## BaZnIn (C2/m, no. 12)
DFT-HSE06 results
average volume per atom: 30.3 Å^3/atom

## Be2AuGaSe4 (I-42m, no. 121)
DFT-HSE06 results
average volume per atom: 20.6 Å^3/atom

## Sr2Mg3O5 (Immm), -0.8% uniaxial strain along [001]
HISS results
average volume per atom: 12.7 Å^3/atom

## ordered Si0.375Ge0.625 (P-43m, no. 215)
PET-OMat-S (machine-learned potential) results
average volume per atom: 22.4 Å^3/atom

## ZrNbAl4 (F-43m, no. 216)
DFT-PBEsol results
average volume per atom: 16.4 Å^3/atom

## ZnHfN2 (P3m1, no. 156)
B1WC results
average volume per atom: 11.8 Å^3/atom

## LuTaO4 (P2/c)
BEEF-vdW results
average volume per atom: 12.9 Å^3/atom
experiment: volume 11.92 Å³/atom (diffraction)

## BiO2 (C2/c)
DFT-r2SCAN results
average volume per atom: 14.3 Å^3/atom
experiment: volume 13.98 Å³/atom (diffraction)